First-principles data

## Mo2Pd3 in I4/mmm, (101) surface, 8.1 Å film
GGA-PBEsol results
γ_surf: 2.68 J/m²

## strontium aluminate in #173
RS-DDH results
calculated maximum bandgap in the neighbourhood of the Fermi energy: 7.513 eV
calculated electronic gap between occupied and empty levels: 7.513 eV
measured: SrAl2O4 (P21): band gap 6.5 eV

## Ag1 Br6 Cs2 Cu1 in #139
SevenNet-l3i5 (machine-learned potential) results
enthalpy of formation: -1.03 eV per atom

## Ge2STe in P21/m, (010) surface, 8.0 Å film
HISS results
remark: doubtful: it includes the strain energy of another functional's geometry
γ_surf: 0.16 J/m²

## As2 In4 N1 Sb1 in #160, In_As× (site 1 of 2), periodic cell with 32 atoms
GGA-PBEsol results
DOS within ~0.4 eV of E_F: 0.187 states/eV per atom

## Ni3Ge2 in Pmma
MACE-MPA-0 (machine-learned potential) results
mean atomic volume: 13.0 Å³ per atom

## Fe2CoPd9 in P4/mmm, Zn substituting for Co, 1 in 4
r²SCAN results
remark: doubtful: the run may have ended in a false, metastable or unconverged electronic or spin state
DOS within ~0.4 eV of E_F: 0.759 states/eV per atom
spin polarization P close to the Fermi level: -41.36 %

## Al1 Ir1 Mn1 Nb1 in #216
HSE results
remark: doubtful: the average over energy may be far from the value at the Fermi level itself, and can even change the other way
DOS within ~0.4 eV of E_F: 0.014 states/eV per atom

## O5 Sr3 Ti1 in #140, Na_Sr (10-fold site), 1 out of 12
HSE results
remark: doubtful: it includes the strain energy of another functional's geometry
substitutional energy: 4.61 eV

## In1 Rh3 in #139, Tl_In, 1 out of 8
HSE results
remark: doubtful: it includes the strain energy of another functional's geometry
substitutional energy: 1.22 eV

## TiO in Pm
GGA-PBEsol results
DOS within ~0.4 eV of E_F: 0.299 states/eV per atom

## N1 Zn1 Zr2(001) slab in #63, 8.8 Å thin film
r²SCAN results
DOS within ~0.2 eV of E_F: 0.587 states/eV per atom

## Nb2 Ru1(10-10) slab in #164, 7.8 Å thin film
HSE results
calculated E_gap: 0.00 eV

## orthorhombic silicon diselenide in #72, Mn_Si, 1 out of 12
HSE06+D3(BJ) results
remark: doubtful: it includes the strain energy of another functional's geometry
substitutional energy: 1.04 eV

## Cu1 O6 Os1 Sr2(100) slab in #87, 10.7 Å thin film
r²SCAN results
electron affinity: 4.66 eV

## ordered Sb2Se0.5Te2.5, V_Te× (site 2 of 3) in a sheet, periodic cell with 20 atoms
AM05 results
calculated maximum bandgap in the neighbourhood of the Fermi energy: 0.262 eV
calculated electronic gap between occupied and empty levels: 0.262 eV